Task: estimate the DFT-PBEsol result for tetragonal Pb2TiSiO6 [P4/mmm].
Answer: transverse speed of sound in a polycrystal 3.578 km/s and elastic Debye temperature 529.7 K

Q: What does DFT-PBE give for TlAu3S2 [C2/m] (remark: doubtful)?
A: The hole mass (harmonic mean over directions) is 0.844 m_e.

Q: What does PW91 give for trigonal Mn2PCl [P3m1] (spins alternating (11-20) planes)?
A: The net magnetic moment is 0.0 μB/atom.

Task: estimate the GFN1-xTB (tight binding) result for monoclinic GeSi2N4 [Pm] (+2.4% biaxial strain in the (100) plane).
Answer: volume 12 Å³/atom

Q: What does DFT-PBEsol give for rhombohedral Ag3Au3GaSb [R3m]?
A: The theoretical band gap is 0.0 eV.

Q: What does WC give for K2NiF4-type Sr2VO4?
A: The density of states within about 0.2 eV of the Fermi level is 0.338 states/eV per atom, the spin polarisation near the Fermi level is 83.02 % and the largest spin moment on one atom is 0.684 μB.

Task: estimate the DFT-PBE result for orthorhombic Sr2TiSnO6 [Amm2].
Answer: mean electron effective mass 0.47 m_e

Task: estimate the DFT (r2SCAN) result for trigonal Cd4Zn2SSe5 [P3m1] (-1.5% biaxial strain in the (0001) plane, other dimensions held).
Answer: mean distance to the nearest neighbour 2.507 Å, shortest distance from Zn to its first shell of neighbours 2.433 Å and longest distance from Zn to its first shell of neighbours 2.492 Å

Task: estimate the DFT (LDA) result for tetragonal Ga2AlP3 [I-4m2] (on the lattice of Ga2AlAs3).
Answer: elastic Debye temperature 447.7 K

Task: estimate the DFT-PBE result for monoclinic HfTi2VS8 [P2].
Answer: density 3.762 g/cm³, mean distance to the nearest neighbour 2.321 Å, lattice constant a 6.329 Å, lattice constant b 6.991 Å, lattice constant c 6.366 Å and β of the conventional cell 114.3 °

Q: What does MACE-MPA-0 (machine-learned potential) give for hexagonal Pb2Ti2P3Cl3 [P-6m2] (remark: without LO-TO splitting)?
A: The highest zone-center phonon frequency is 324 cm-1.

Q: What does TPSS give for monoclinic Al5PAs4 [Cm] (on the lattice of Ga5PAs4) (remark: doubtful)?
A: The mean electron effective mass is 0.31 m_e.

Q: What does GW (G₀W₀@PBE) give for monoclinic Li5TaO5 [C2/m] (+1.6% uniaxial strain along [100])?
A: The theoretical smallest direct gap is 5.939 eV.

Q: What does PET-MAD-S 1.6 (machine-learned potential) give for orthorhombic Cu5CoSn2 [Pmm2] (at 10 GPa)?
A: The volume is 13 Å³/atom.

Task: estimate the DFT (r2SCAN) result for CaSrSn2Se6 [P4/mmm].
Answer: density of states within about 0.2 eV of the Fermi level 0.459 states/eV per atom and energy relative to the Imm2 structure 243.9 meV/atom

Q: What does DFT (LDA) give for tetragonal CuCrTe2 [P-4m2] (-1% uniaxial strain along [100])?
A: The density of states within about 0.2 eV of the Fermi level is 0.483 states/eV per atom, the spin polarisation near the Fermi level is 99.49 % and the largest spin moment on one atom is 3.528 μB.

Q: What does DFT-PBEsol give for trigonal YInAlN3 [P3m1] (-3% biaxial strain in the (0001) plane, other dimensions held)?
A: The hole mass (harmonic mean over directions) is 0.700 m_e, the energy relative to the unstrained cell is 34.21 meV/atom and the mean in-plane stress, positive in tension is -16.29 GPa.

Q: What does DFT-PBE give for Mg2TiSiO6 [R3] (+2% uniaxial strain along [0001])?
A: The lattice constant a is 4.948 Å, the lattice constant c is 14.00 Å, the density is 3.703 g/cm³, the mean distance to the nearest neighbour is 1.876 Å, the shortest distance from Ti to its first shell of neighbours is 1.900 Å and the longest distance from Ti to its first shell of neighbours is 2.062 Å.

Task: estimate the DFT-PBEsol result for GeHfSiO6 [P1].
Answer: volume 16 Å³/atom

Task: estimate the DFT (r2SCAN) result for hexagonal Cd4CrAlO7 [P63/mmc].
Answer: net magnetic moment 0.2 μB/atom

Task: estimate the hybrid DFT (HSE06) result for trigonal Cu2InAlO4 [P-3m1] (+3% biaxial strain in the (10-10) plane).
Answer: theoretical smallest direct gap 3.057 eV

Measurements on SiSe2 (Ibam) find a density of 3.65 g/cm³.
Task: estimate the PBE+D3(BJ) result for monoclinic silicon diselenide (SiSe2) [P21/c].
Answer: density 4.003 g/cm³, mean distance to the nearest neighbour 2.292 Å, lattice constant a 6.414 Å, lattice constant b 8.056 Å, lattice constant c 6.147 Å and β of the conventional cell 103.6 °

Q: What does rVV10 give for WMoS2Te2 [P-6m2] (-1.5% uniaxial strain along [1-100])?
A: The lowest optical phonon at the zone centre (negative if imaginary) is 23.78 cm⁻¹.

Task: estimate the HSE06@PBE result for Cd2SnGeO6 [R3].
Answer: theoretical band gap 2.6 eV

Q: What does SevenNet-l3i5 (machine-learned potential) give for Mg2HfZrSi2 [P-3m1]?
A: The formation energy is -0.2 eV/atom.

Task: estimate the DFT-PBE result for monoclinic Pt2Ni2GeSi3 [Pm] (+1% biaxial strain in the (100) plane).
Answer: longest distance from Pt to its first shell of neighbours 2.965 Å and strain normal to the (100) plane -0.869 %

Task: estimate the vdW-DF-cx result for Cu2NiAl [Fm-3m] (at 6 GPa).
Answer: theoretical band gap 0.0 eV

In the lab, PtSe2 (P-3m1) shows a density of 9.53 g/cm³ and a = 3.727 Å (1T bulk).
Task: estimate the PBE+D3(BJ) result for 1T-PtSe2 [P-3m1].
Answer: density 9.884 g/cm³, mean distance to the nearest neighbour 2.526 Å, lattice constant a 3.773 Å, lattice constant c 4.812 Å and mean distance from the Se site to its 3 nearest neighbours 2.526 Å

Q: What does DFT (LDA) give for HfZr [P-6m2] (remark: doubtful: it includes the strain energy of another functional's geometry)?
A: The formation energy is 0.0 eV/atom.

Q: What does PW91 give for trigonal SrCdAlSi2 [P3m1]?
A: The density of states within about 0.2 eV of the Fermi level is 0.404 states/eV per atom.

As measured, Pt (Fm-3m) has a volume of 15.08 Å³/atom (diffraction).
Q: What does GFN1-xTB (tight binding) give for hexagonal close-packed platinum (remark: doubtful: it relaxed to a cell whose proportions differ from the given one's by over 8%)?
A: The volume is 18 Å³/atom.

Task: estimate the MEAM (force field) result for 33R-silicon carbide [R3m] (-1.5% uniaxial strain along [11-20]).
Answer: energy relative to the unstrained cell 2.645 meV/atom and uniaxial stress, positive in tension -5.459 GPa